formula & space group & system & functional & result & lab value \\
\hline
strontium metaplumbate & Imma, No. 74 & lattice fixed to that of SrPtO3 & HSE06 & calculated smallest direct gap 1.926 eV & unstrained SrPbO3 (Pnma): band gap 1.76 eV (optical) \\
Cu2InLuTe4 & P2/m, No. 10 & - & r²SCAN & ⟨dNN⟩ (Lu site, 6-fold coordination) 3.039 Å & - \\
B3Cr5 & I4/mcm, No. 140 & under 3 GPa pressure & HSE06 & calculated band-gap energy 0.00 eV & B3Cr5 (I4/mcm) at ambient pressure: band gap 0 eV (metallic, no gap) \\
COSe & R3m & +1.5% biaxial strain in the (10-10) plane & DD-r²SCANH & calculated band-gap energy 7.47 eV & - \\